crystal  symmetry  case  method  volume per atom [Å³ per atom]  experimental value
GaAlS3  R-3  -  MACE-MPA-0 (machine-learned potential)  18.3  -
Ga5BAs6  P3m1  -  DFT-PBEsol  21.5  -
AlB3N2As2  R3m  -  GFN1-xTB (tight binding)  11.0  -
Ag2In3  C2/m  at 0.5 GPa  DFT-r2SCAN  21.7  -
Ca2BiNbO6  P4/mmm  -  MACE-MPA-0 (machine-learned potential)  15.2  -
3C-Ag  -  -  DFT-PBE  18.0  volume 17.06 Å³/atom (diffraction)
GeSe  P63mc  -  DFT-r2SCAN  28.4  GeSe (Pnma): volume 22.57 Å³/atom (diffraction)
Ge2As2Te5  P-3m1  +2.4% biaxial strain in the (0001) plane  rev-vdW-DF2  28.2  -
rock-salt TiC  -  at 2.5 GPa  DFT-PBEsol  9.8  TiC (Fm-3m) at ambient pressure: volume 10.13 Å³/atom (diffraction)
NaSn2As2  R-3m  -  DFT (LDA)  24.7  volume 25.55 Å³/atom (diffraction)
PtIr3GeSi3  Pm  -  PET-OMat-S (machine-learned potential)  15.1  -
Zr5C3Si2  R-3m  at 6 GPa  DFT (LDA)  14.5  -
GeSi3O8  P321  P321 order with 12% unlike pairs  MACE-MPA-0 (machine-learned potential)  16.8  -
InGaSe2  P-6m2  -  MACE-MPA-0+D3(BJ) (machine-learned potential)  27.5  -
Pb3HfNb2O9  Cmmm  -  MACE-MPA-0 (machine-learned potential)  14.1  -
MoIrGe2  P21  -  DFT-PBEsol  14.9  -